DFT results

formula & space group & system & functional & result & measured \\
\hline
Pb9Sb8S21 & C2/c & - & DD-RSH-CAM & calculated minimum direct band gap 2.324 eV & band gap = 1.5 eV (semseyite) \\
coesite (silicon(IV) oxide) & C2/c & +1% (100) biaxial strain & HSE06 & calculated minimum direct band gap 7.681 eV; median ħω of optical transitions 15.53 eV & unstrained SiO2 (P42/mnm): optical gap = 8.75 eV (single crystal, 290 K, optical absorption threshold) \\
Cd2SnSe3S & Cm & +1.2% uniaxial strain along [001] & B3PW91 & calculated minimum direct band gap 2.436 eV & - \\
NaAg$_{3}$HfTe$_{4}$ & P$\bar{4}$3m & uniaxial [001] strain of +2.4% & rev-vdW-DF2 & calculated minimum direct band gap 1.883 eV & - \\